* CdZn2S2Se (I-4m2), at 3 GPa: HSE06 computed minimum direct band gap 2.587 eV
* tetragonal rutile SnO₂: LDA computed minimum direct band gap 1.058 eV; vs experimental value: band gap = 3.6 eV (n-type)
* Sb4S5 (P21): TASK computed minimum direct band gap 2.233 eV
* NaGaAs (C2/m, No. 12): HSE06 computed minimum direct band gap 0.955 eV
* CuAl₂AsS₂ (I4̄m2, No. 119): GW (G0W0@r2SCAN) computed minimum direct band gap 1.728 eV
* Ca₂AuAs (Fm3̄m, No. 225): PBEsol computed minimum direct band gap 0.185 eV
* CaZn₂P₂ (P3̄m1, No. 164): TASK computed minimum direct band gap 1.967 eV
* K₂NaInF₆ (I4/m, No. 87): LDA computed minimum direct band gap 5.312 eV
* MgMoO4 (C2/c): DD-PBE0 computed minimum direct band gap 5.066 eV; vs experimental value: MgMoO4 (C2/m): band gap = 4.97 eV (single crystal, optical absorption edge)
* AlBiO3 (C2/m): LDA (VWN) computed minimum direct band gap 3.031 eV
* ordered Ba₀.₅Sr₀.₅SO₄ (R3̄, No. 148): r2SCAN+D3(BJ) computed minimum direct band gap 6.809 eV
* Cd₄Zn₂SeS₃Te₂ (C2, No. 5), under biaxial strain of -1.5% in the (001) plane: HSE06 computed minimum direct band gap 1.526 eV, strain energy 2.264 meV per atom, average in-plane stress (σxx + σyy)/2 (tensile > 0) -0.908 GPa
* ordered Cs₀.₅K₀.₅PO₂ (C2, No. 5): r2SCANh computed minimum direct band gap 3.944 eV
* ordered CdS₀.₂₅Se₀.₇₅ (Pmn2₁, No. 31), P = 6 GPa: r2SCAN computed minimum direct band gap 1.433 eV
* AgLiZnTe₂ (P3m1, No. 156), keeping the NaLiZnTe₂ lattice: r2SCAN computed minimum direct band gap 0.993 eV
* Ga₂Si₄O₁₁ (P1̄, No. 2): rVV10 computed minimum direct band gap 3.231 eV